1. Nb5CN4 (I4/m), (110) surface, 14.8 Å film: PBEsol density of states within about 0.2 eV of the Fermi level 0.396 states/eV per atom
2. WVS4 (P-6m2): r2SCAN density of states within about 0.4 eV of the Fermi level 0.159 states/eV per atom, spin polarisation near the Fermi level -37.63 %, largest spin moment on one atom 0.843 μB
3. zinc-blende gallium phosphide (F4̄3m), (110) slab, slab thickness = 3.9 Å: PBEsol+SOC electron affinity 3.79 eV; vs lab value: electron affinity 3.45 eV (single crystal, (110) face, cleaved surface, approximate preliminary value, photoemission)
4. ZrO2 (P42/nmc), (100) surface, 7.2 Å film: PBE ionization energy 5.73 eV
5. Zn₆SSe₅ (Cm): PBE mean electron effective mass 0.10 m_e
6. CrNbGe (P6̄2m), (101̄0) slab, slab thickness = 5.8 Å: r2SCAN (remark: doubtful: it includes the strain energy of another functional's geometry) surface energy 2.62 J/m2
7. cubic perovskite cesium cadmium bromide (Pm3̄m): HSE06 calculated band gap 1.92 eV; vs lab value: CsCdBr3 (P63/mmc): optical gap 4.1 eV (experimental value quoted from earlier work)
8. Zn₃SSeTe (P3m1), neutral S self-interstitial, 36-atom cell, chemical potentials of the pure elements: r2SCAN formation energy 1.37 eV
9. Hf₂GeSiO₈ (I4̄), neutral Si-on-Hf antisite defect (site 2 of 2), 24 atoms per supercell: r2SCAN calculated widest gap near the Fermi level 3.348 eV, calculated gap between filled and empty levels 3.348 eV
10. alpha-germanium nitride, neutral Ge-site vacancy (site 1 of 2), Ge-rich limit, 28-atom supercell: SCAN (remark: doubtful: it includes the strain energy of another functional's geometry) formation energy 9.07 eV
11. Pt2GeSi, (100) film, about 8 Å thick ({110} on the underlying tetragonal axes): PW91 density of states within about 0.2 eV of the Fermi level 0.287 states/eV per atom
12. CrGeTe₂ (Pnnm), (001) slab, slab thickness = 4.1 Å: PBE density of states within about 0.2 eV of the Fermi level 0.254 states/eV per atom, spin polarisation near the Fermi level 99.63 %, largest spin moment on one atom 3.422 μB
13. Sc2PbSnO6 (R3), Mn substituting for Sc (site 1 of 2), 1 in 6: PBE (remark: doubtful: it includes the strain energy of another functional's geometry) substitution energy 5.60 eV
14. RuO2 (P42/mnm), (100) surface, 8.9 Å film: PBEsol density of states within about 0.2 eV of the Fermi level 0.548 states/eV per atom
15. Sn2Si3C4Ge (Cm), B substituting for C (site 3 of 4), 1 in 12: r2SCAN density of states within about 0.4 eV of the Fermi level 0.046 states/eV per atom
16. NbTiO₄ (P4̄2₁m), (100) slab, slab thickness = 4.7 Å: MACE-MPA-0 (machine-learned potential) surface energy 0.77 J/m2